DFT results

* the aqueous cleavage of the Si-Si bond of SiH(GeH3)2-SiH3 (a cluster model of SiGe) by F⁻, 3 further explicit waters, etchant at 1 mol/L, associative path: r²SCAN-D4/SMD//B3LYP-D4 (remark: this method missed its lab check; the vibrations don't confirm a saddle) first transition-state free energy referenced to the reactants at infinite separation (silicon–fluorine bond formation, 25 °C) 56.6 kJ/mol
* amorphous In-Zn oxide (In:Zn = 1:1), O atom (neighbours Zn at 2.00 Å (which has 4 O), Zn at 2.06 Å (4 O), In at 2.16 Å (6 O), In at 2.32 Å (5 O)), defect-free, quenched sample 2, 1 eV broadening, energy scale calibrated to ZnO's measured peak: LAK with a full core hole on r²SCAN geometries (remark: such values missed their lab check; a learned potential made the glass) E_onset (O K-edge, σ = 0.25 Mb) 531.42 eV, O K-edge XAS centroid (528–548 eV) 538.15 eV, oxygen K-edge absorption peak energy (1st of 3 peaks) 533.7 eV, energy of the 2nd of 3 maxima in the oxygen K-edge X-ray absorption spectrum 536.3 eV, hν at O K-edge XAS peak 3 of 3 540.1 eV
* 2H-WSe2, nitrogen interstitial defect (N_i): G0W0@r²SCAN + r²SCAN+rVV10 relaxation energies (remark: not converged with the cell's size; a lower state may be missing; not checked against measurements) (1+/0) defect level above the top of the valence band 0.10 eV
* aqueous reaction Si(OH)3(N(CH3)2) + H3PO4 → CH3(NHCH3) + Si(OH)3(OP(O)(OH)2), 1 M undissociated species in pure water, implicit solvent only: ωB97M-V/SMD//B3LYP-D4 (remark: checked against only a few measurements) Gibbs free energy change for the reaction at 25 °C -55.3 kJ/mol, reaction electronic energy -61.1 kJ/mol
* α-Al2O3 (R-3c), cadmium atom occupying an aluminum lattice site (Cd_Al), lowest-energy structure taken separately for each charge: r2SCAN (remark: the supercell may bias an open shell's anisotropy; not checked against measurements) P_min (q = 0), lowest principal value of the elastic dipole tensor Pij (P > 0 for expansion) 14.5 eV, intermediate eigenvalue of the elastic dipole tensor in charge state 0 (positive for lattice expansion) 18.2 eV, largest principal value of the elastic dipole tensor in charge state 0 (positive for lattice expansion) 20.9 eV
* H-covered GaP(001)-2×2, reaction Ga(CH3)3(g) + H* → Ga(CH3)2* + CH4(g) (exchange with a surface group; the molecule's C atom bonds to the surface group's H atom, and the rest of the molecule stays on the surface) at a surface P atom, one H adsorbed on each dimer, 1.18 nm² slab cell: r²SCAN+rVV10 (remark: not checked against measurements) binding energy before reaction (negative if bound) -0.90 eV, reaction energy ΔE, separated reactants → separated products -0.80 eV, E_rxn with the gaseous product still adsorbed, relative to the separated reactants -1.00 eV, desorption energy of the gaseous product 0.20 eV
* reaction C2H6* → 2 CH3* on Si-terminated C49-TiSi2(021) (axes a < c < b): r²SCAN+rVV10//rev-vdW-DF2 (remark: the same calculation in rev-vdW-DF2 missed its lab check) reaction barrier measured from the adsorbed reactant 2.14 eV, saddle-point energy with respect to the gaseous reactant 1.93 eV
* the gas-phase dissociative ionization e⁻ + LaCl2(SH) → LaCl(SH)⁺ + Cl + 2 e⁻: CCSD(T)//ωB97X-D3(BJ) (remark: not checked against measurements) thermochemical threshold Eth(0 K) 11.06 eV
* NH2- and NH-covered beta-phase Si3N4(0001) (6.0 and 6.0 per nm², respectively), Cl atom (in Cl2H2NZr; bonded to Zr; accepting an H bond from N; Cl-Zr 2.52 Å) of the adsorbed product of the step N-ZrCl3* + NH3 → N-ZrCl2(NH2)* + HCl (earlier: ZrCl4 binds at N-H and loses Cl as HCl), surface concentration Γ = 0.67 nm⁻²: r²SCAN on r²SCAN+rVV10 geometries (remark: the product may have lower forms) Cl Bader charge (ground state) -0.73 e, Bader charge on core-ionised Cl, counting the hole's positive charge 0.03 e, number of electrons gained by the adsorbate on core-hole formation from Bader analysis, which overestimates the charge transfer 0.21
* α-quartz SiO2 (P3221), gallium atom occupying a silicon lattice site (Ga_Si), lowest-energy structure taken separately for each charge: HSE06 (remark: not checked against measurements) V_rel (q = -1, EF = VBM) 10.1 Å3, ΔV_rel (q = -1, EF = EC) -6.7 Å3, dE_f/dε_∥ ((001) biaxial strain, tension positive, charge state -1, EF = E_VBM) -44 meV/%, strain derivative of the defect formation energy for uniaxial stress along [100] (tensile strain positive), charge state -1, EF at the VBM, minimum over defect orientations -30 meV/%, formation energy change per unit tensile strain under [100] uniaxial stress, highest value over orientations, q = -1, EF at the valence band maximum -3 meV/%
* low-density non-crystalline InGaZnO4 (mass density 4.75 g/cm³), O atom (bonded to 1 In and 2 Ga at 1.84 to 2.11 Å), defect-free, melt-quenched sample 2: LAK on r²SCAN geometries (remark: such values missed their lab check; a learned potential made the glass) ¹⁷O NMR quadrupolar coupling parameter C_Q 4.43 MHz
* B1 MgO, tin atom occupying a magnesium lattice site (Sn_Mg), charge +2, atom: O with 1 Sn at 2.07 Å and 5 Mg at 2.16 to 2.19 Å, 2.1 Å from the defect: r²SCAN ΔSCF (remark: such values missed their lab check) O 1s binding energy shift with respect to the pristine bulk 1.64 eV, initial-state O 1s binding-energy shift with respect to the pristine crystal 1.96 eV, final-state term of the O 1s CLS (referenced to the defect-free bulk) -0.32 eV
* polar orthorhombic (Pca21) HfO2 with Y on 6.25% of the cation sites and F on 3.12% of the anion sites, stress-free, Hf30Y2O62F2 SQS supercell, one configuration: r²SCAN+rVV10 (remark: not checked against measurements) unit-cell dimension a 5.249 Å, b-axis length 5.038 Å, lattice constant c 5.070 Å
* one W adatom on 0.25 ML Cl/Ru(0001): r²SCAN+rVV10 (remark: it has partly or wholly broken a bond of the surface; the slab's magnetism may be an artefact; the added element's arrangement is assumed) distance to the closest Cl atom at the transition state for the easiest surface hop 2.26 Å, elevation above the unadsorbed surface's outermost atom at the activated state of the easiest hop -0.01 Å, net atomic charge from Bader analysis at the saddle of the easiest hop 1.33 e, adatom local spin magnetic moment, magnitude, by Hirshfeld analysis at the saddle of the minimum-barrier hop 0.00 Bohr magnetons
* amorphous mixed oxide of indium, gallium and zinc in the atomic proportions 2:1:2, Zn atom (bonded to 4 O at 1.98 to 2.03 Å), defect-free, melt-quenched sample 2: LAK on r²SCAN geometries (remark: such values missed their lab check; a learned potential made the glass) QCC C_Q for Zn-67 35.8 MHz
* the reaction Al(CH3)3* + TiF4* → Al(CH3)3F* + TiF3* on Al-terminated γ-TiAl(110): optB88-vdW//rev-vdW-DF2 (remark: this method puts whole depositions too far uphill) reaction energy with each species adsorbed separately 0.61 eV
* monoclinic HfO2, tin–oxygen complex (Sn_Hf–O_i), charge -2, atom: O with 3 Hf at 2.06 to 2.19 Å and 5 O at 2.36 to 2.60 Å, part of the defect: r²SCAN ΔSCF (remark: such values missed their lab check) O 1s BE shift referenced to the mean over O sites in the pristine host -1.46 eV, initial-state term of ΔEB(O 1s) (reference: mean over O sites in the perfect lattice) -1.30 eV, ΔEB(O 1s) due to final-state effects (vs. site-averaged O in the pristine host) -0.16 eV
* Ir(001)/P4mm-KNbO3(001)/Ir(001) junction in short circuit, 17 cation planes thick, ending in NbO2, fcc Ir strained to fit the film, abrupt single-domain model: HSE06 band edges on the r²SCAN+rVV10 line-up (remark: this method missed its lab check; sensitive to the k-mesh; carriers spilled into the film in r2SCAN+rVV10, so barriers and fields reflect a pinned band edge, not the interface) electron Schottky barrier height with polarization pointing away from the interface 0.44 eV, conduction-band offset from the electrode Fermi level (P toward the interface) -0.31 eV, EF − EV at the interface that the polarisation points away from 2.47 eV, Φp (P pointing toward the interface) 3.21 eV
* amorphous Al2O3 between TiN(001) electrodes with 5.2 more O per nm², O atom (bonded to 3 Al at 1.89 to 2.05 Å and 1 Ti at 2.21 Å; 2.3 Å from the defect's centre; 2.1 Å into the amorphous Al2O3 from the electrode's outer plane) at an O vacancy (3.9 Å into the amorphous Al2O3 from the electrode's outer plane) in a stack: PBEsol ΔSCF on r²SCAN geometries (remark: atoms' shifts narrowly missed their lab check; one small model of the interface; the stack has a lower, rebuilt form) defect-induced shift in the O 1s binding energy of the same atom 0.52 eV, initial-state O 1s binding energy shift relative to the same atom in the defect-free structure 0.20 eV, final-state contribution to the O 1s core-level shift relative to the same atom without the defect 0.32 eV
* Sr + Mo system (two neutral atoms in free space), vs. Ecm, classical scattering on the repulsive part of V(r), lowest state found: scalar-relativistic LDA (remark: not checked against measurements) momentum-transport cross section for collisions at 100 eV 4.75 Å², momentum-transport cross section for collisions at 300 eV 3.05 Å², momentum-transport cross section for collisions at 1000 eV 1.66 Å², momentum-transport cross section for collisions at 3000 eV 0.864 Å²
* a parallel bilayer of SnSe2 on HfSe2 in AbC AbC stacking, sites lettered from the bottom, anions in capitals, strained to a common lattice: optB86b-vdW (remark: not checked against measurements) absolute VBM position (referenced to the vacuum above) -5.814 eV, EC − E_vac,top -5.373 eV
* intrinsic stacking fault on (111) in a random diamond-cubic Si0.75Ge0.25 alloy, before any segregation: r2SCAN (remark: this method missed its lab check) fault energy 57.6 mJ/m²
* Li3Tl (Fm-3m): RPBE length of lattice vector a 6.795 Å; vs experimental value: a = 6.671 Å (diffraction)
* crystalline GaAs (F-43m) containing 6.25 C_Ga impurities per hundred Ga sites (1.4×10²¹ cm⁻³), periodic dopants in charge state q = 0, undoped lattice parameters from r2SCAN: r2SCAN average linear lattice strain if the cell were allowed to relax -0.837 %, solute lattice expansion coefficient (linear strain per solute number density) -6.09 Å3
* amorphous mixed oxide of indium, gallium and zinc in the atomic proportions 1:1:4, Zn atom (bonded to 5 O; 3.73 Å from the defect) at an O vacancy holding one H (charge -1; as H on metal; the missing O was bonded to 2 Ga and 1 Zn; nearest metals Ga at 1.8 Å, Zn at 1.9 Å, Ga at 2.7 Å, Ga at 3.1 Å and Ga at 3.4 Å): LAK on r²SCAN geometries (remark: such values missed their lab check; a learned potential made the glass; it may ionize in a larger cell; metals trap two of the electrons, and in HSE06 such forms are almost never as stable as charge +1) QCC C_Q for Zn-67 14.6 MHz
* 4H-SiC, silicon–hydrogen complex (Si_C–H_i), 4H polytype, charge 0, spin 1/2, on the hexagonal site of C, about Cs symmetry, nucleus: C with 4 Si at 1.87 to 1.90 Å, 4.78 Å from the atom with the most spin: DD-PBE0 on HSE06 geometries (remark: this charge is never the stable one) isotropic ¹³C hyperfine coupling constant 18.3 MHz, anisotropic ¹³C HFC A_aniso (A∥ = A_iso + 2A_aniso) 3.01 MHz, spin density integrated over the atom's Voronoi cell 0.032 electrons
* the gas-phase reaction [Ag(OMe)]2 → 2 Ag(OMe): PBE0-D3(BJ) (remark: not checked against measurements) ΔH_298K of dissociation 162.9 kJ/mol, reaction entropy at 298 K and 1 bar 164 J/(mol K)
* TiAl3 (I4/mmm), nickel atom occupying a titanium lattice site (Ni_Ti): r2SCAN Ni Bader charge -1.00 e, magnetic moment on the Ni atom 0.0 Bohr magnetons, relaxation volume -6.3 Å3, shortest Ni-Al interatomic distance 2.60 Å
* diamond cubic Si, substitutional cadmium atom (Cd_Si), charge 0, spin 1, about C3v symmetry, nucleus: Si with 4 Si at 2.35 to 2.36 Å, 3.71 Å from the atom with the most spin, mean of 3 alike: r²SCAN on HSE06 geometries (remark: the ground state is unsure) spin density integrated over the atom's Voronoi cell 0.024 electrons
* TaN (P-6m2), WC-type, (10-10)[0001] shear, other stress components relaxed: r2SCAN lowest phonon frequency at 14% shear strain (small-supercell wavevectors, translational modes excluded, negative if imaginary) 3.17 THz
* bare Ir(111), C atom (in C8H13Pt; bonded to H and 2 C, and to Ir of the surface; one of 2 alike) of the adsorbed product of the step Pt(MeCp)Me3 → Pt(MeCp)Me2* + Me*, coverage 0.98 per nm²: r²SCAN ΔSCF on r²SCAN+rVV10 geometries (remark: not checked against measurements; the product may have lower forms) core-level C 1s binding-energy shift (relative to C bonded to H, 2 C and Pt in gaseous Pt(MeCp)Me3, 1.43, 1.43 and 2.33 Å from its heavy neighbours, after adding the adsorbate-free surface's work function) -0.76 eV, initial-state part of the C 1s shift (relative to C bonded to H, 2 C and Pt in gaseous Pt(MeCp)Me3, 1.43, 1.43 and 2.33 Å from its heavy neighbours, after adding the adsorbate-free surface's work function) 1.51 eV, final-state (screening) part of the C 1s shift (relative to C bonded to H, 2 C and Pt in gaseous Pt(MeCp)Me3, 1.43, 1.43 and 2.33 Å from its heavy neighbours, after adding the adsorbate-free surface's work function) -2.27 eV
* disordered RuO2 adlayer on Ru(0001) with surface OH coverage of 3.8 per nm² (model of native RuOx on Ru), inhibitor layer of butanethiol (bound by BuSH + OH* → C4H9S* + H2O), 1.57 nm² periodic slab model: optB88-vdW//r²SCAN+rVV10 (remark: r2SCAN+rVV10 missed its lab check on layers' densities and losses; its electronic state is in doubt; one patch of a glass that a learned potential made; sensitive to the site) maximum coverage before sites run out or added molecules gain over 1.0 eV less than the first 3.8 molecules per nm²